Simulation summary

PBE+D4 gives cubic AgRbCs<sub>2</sub>F<sub>6</sub> [Fm-3m] a volume of 21.7 Å3/atom.
rev-vdW-DF2 gives h-BN [P63/mmc] a volume of 9.0 Å3/atom. Experiment gives it a volume of 9.04 Å³/atom (diffraction).
SevenNet-0 (machine-learned potential) gives tetragonal CrWCN [I-4m2] a volume of 9.8 Å3/atom.
PBE gives MnTe [P63/mmc] (+1.2% biaxial strain in the (0001) plane) (remark: doubtful: it relaxed to a cell whose proportions differ from the given one's by over 8%) a volume of 24.0 Å3/atom. Experiment gives unstrained MnTe (Fm-3m) a volume of 26.73 Å³/atom (diffraction).
GFN1-xTB (tight binding) predicts that trigonal Ga<sub>2</sub>In<sub>2</sub>N<sub>3</sub>As [P3m1] (at 1 GPa) (remark: doubtful: it relaxed to a cell whose proportions differ from the given one's by over 8%) has a volume of 16.1 Å3/atom.
PBE predicts that cubic MnSc<sub>2</sub>S<sub>4</sub> [Fd-3m] (uniaxial strain ε = -1.6% along [001]) has a volume of 21.2 Å3/atom. In experiments on unstrained MnSc2S4 (Fd-3m), the volume is 21.30 Å³/atom (diffraction).
PBE+D3(BJ) gives monoclinic Ta<sub>2</sub>Hf<sub>3</sub>S<sub>2</sub>Se<sub>8</sub> [Cm] a volume of 22.3 Å3/atom.
PBE+D3(BJ) gives monoclinic yttrium triiodide [C2/m] a volume of 41.7 Å3/atom. In the lab, YI3 (R-3) shows a volume of 42.23 Å³/atom (293 K, diffraction).